First-principles data

r²SCAN, averaged at 300 K run on La2O2Te in I4/mmm, no. 139 finished: avg. m_h* = 0.58 m₀
r²SCAN, averaged at 300 K run on GaSeCl in Pnnm, no. 58 finished: avg. m_h* = 2.36 m₀
r²SCAN, averaged at 300 K run on SrSnS2 in Pm, no. 6 finished: avg. m_h* = 0.11 m₀
r²SCAN+rVV10, averaged at 300 K run on Ba2AsI in R-3m finished: avg. m_h* = 3.90 m₀
r²SCAN+rVV10, averaged at 300 K run on K2AgPBr6 in R-3 finished: avg. m_h* = 0.40 m₀
r²SCAN+rVV10, averaged at 300 K run on HfSBr2 in Immm, no. 71 finished: avg. m_h* = 0.56 m₀
r²SCAN+rVV10, averaged at 300 K run on Ca3PCl3 in Pm-3m finished: avg. m_h* = 0.61 m₀
r²SCAN+D4, averaged at 300 K run on Ac2CCl2 in R-3m, no. 166 finished: avg. m_h* = 2.10 m₀
r²SCAN, averaged at 300 K run on CaMn2Bi2 in P21/m finished: avg. m_h* = 0.50 m₀
r²SCAN+rVV10, averaged at 300 K run on TlSbS2 in C2/c, no. 15 finished: avg. m_h* = 0.58 m₀
r²SCAN, averaged at 300 K run on NaCrSe2 in R-3m, no. 166 finished: avg. m_h* = 2.10 m₀
r²SCAN+rVV10, averaged at 300 K run on Cs2MgHgBr6 in Fm-3m, no. 225 finished: avg. m_h* = 1.95 m₀
a calculation of effective masses (r²SCAN on HSE06's structure, without spin-orbit coupling) run on β-CuI in P-3m1, no. 164 finished: avg. m_h* = 2.33 m₀, electron effective mass for density of states calculations = 0.28 m₀, smallest principal value of the conduction-band effective mass tensor = 0.27 m₀, heaviest principal electron mass = 0.30 m₀, energy separation to the next conduction band at the CBM = 0.87 eV, hole density-of-states effective mass = 4.67 m₀ [observed: CuI (F-43m): electron mass 0.33 m_e (weighted average over directions); CuI (γ, F-43m): hole mass 1.4 m_e]
a calculation of effective masses (r²SCAN on HSE06's structure, without spin-orbit coupling) run on BaNbO2N in Pma2 finished: avg. m_h* = 0.47 m₀, electron effective mass for density of states calculations = 0.57 m₀, smallest principal value of the conduction-band effective mass tensor = 0.13 m₀, heaviest principal electron mass = 6.23 m₀, energy separation to the next conduction band at the CBM = 0.24 eV, hole density-of-states effective mass = 1.25 m₀
r²SCAN, averaged at 300 K run on 2H-WS2 in P63/mmc finished: avg. m_h* = 0.67 m₀ [observed: WS2 (single layer, P63/mmc): hole mass 0.4 m_e (monolayer, film, 110 K, ARPES)]
r²SCAN+rVV10, averaged at 300 K run on Ge2(OH)Br in Cm, no. 8 finished: avg. m_h* = 0.18 m₀
r²SCAN, averaged at 300 K run on Li4ScTaN4 in P2/m, no. 10 finished: avg. m_h* = 0.63 m₀
r²SCAN, averaged at 300 K run on Bi2SiO5 in Aem2 finished: avg. m_h* = 1.43 m₀
a calculation of effective masses (r²SCAN on HSE06's structure, without spin-orbit coupling) run on CaCdSn2O6 in R3, no. 146 finished: avg. m_h* = 5.84 m₀, electron effective mass for density of states calculations = 0.28 m₀, smallest principal value of the conduction-band effective mass tensor = 0.28 m₀, heaviest principal electron mass = 0.29 m₀, energy separation to the next conduction band at the CBM = 4.35 eV, hole density-of-states effective mass = 14.01 m₀
r²SCAN, averaged at 300 K run on La2SnS5 in Pbam finished: avg. m_h* = 0.70 m₀
r²SCAN, averaged at 300 K run on PbTiO3 in R3m, no. 160 finished: avg. m_h* = 0.607 m₀
a calculation of effective masses (r²SCAN on HSE06's structure, without spin-orbit coupling) run on ZnGeAsP in Cc finished: avg. m_h* = 0.35 m₀, electron effective mass for density of states calculations = 0.43 m₀, smallest principal value of the conduction-band effective mass tensor = 0.16 m₀, heaviest principal electron mass = 0.34 m₀, energy separation to the next conduction band at the CBM = 0.11 eV, hole density-of-states effective mass = 0.39 m₀
r²SCAN, averaged at 300 K run on GeSb2Te4 in R3m, no. 160 finished: avg. m_h* = 0.17 m₀
r²SCAN+rVV10, averaged at 300 K run on LaInI4 in Amm2, no. 38 finished: avg. m_h* = 0.55 m₀
r²SCAN, averaged at 300 K run on cinnabar (HgS) in P3_221, no. 154 finished: avg. m_h* = 2.00 m₀
a calculation of effective masses (r²SCAN on HSE06's structure, without spin-orbit coupling) run on PbZn(BO3)2 in R-3, no. 148 finished: avg. m_h* = 1.63 m₀, electron effective mass for density of states calculations = 0.67 m₀, smallest principal value of the conduction-band effective mass tensor = 0.49 m₀, heaviest principal electron mass = 1.38 m₀, energy separation to the next conduction band at the CBM = 4.90 eV, hole density-of-states effective mass = 5.20 m₀
a calculation of effective masses (r²SCAN on HSE06's structure, without spin-orbit coupling) run on SrAcAlSnO6 in R3, no. 146 finished: avg. m_h* = 1.82 m₀, electron effective mass for density of states calculations = 0.39 m₀, smallest principal value of the conduction-band effective mass tensor = 0.37 m₀, heaviest principal electron mass = 0.40 m₀, energy separation to the next conduction band at the CBM = 1.51 eV, hole density-of-states effective mass = 5.24 m₀
r²SCAN+rVV10, averaged at 300 K run on AcCrO3 in Pm-3m, no. 221 finished: avg. m_h* = 3.50 m₀
r²SCAN+rVV10, averaged at 300 K run on CuFeS2 in P-4m2, no. 115 finished: avg. m_h* = 1.62 m₀
PBE, averaged at 300 K run on RbBi2F7 in Cmm2, no. 35 finished: avg. m_h* = 1.33 m₀
r²SCAN+rVV10, averaged at 300 K run on t-BaSnF4 finished: avg. m_h* = 2.51 m₀
a calculation of effective masses (r²SCAN on HSE06's structure, without spin-orbit coupling) run on AgBiS2 in R-3m, no. 166 finished: avg. m_h* = 0.35 m₀, electron effective mass for density of states calculations = 0.464 m₀, smallest principal value of the conduction-band effective mass tensor = 0.19 m₀, heaviest principal electron mass = 3.08 m₀, energy separation to the next conduction band at the CBM = 1.94 eV, hole density-of-states effective mass = 1.862 m₀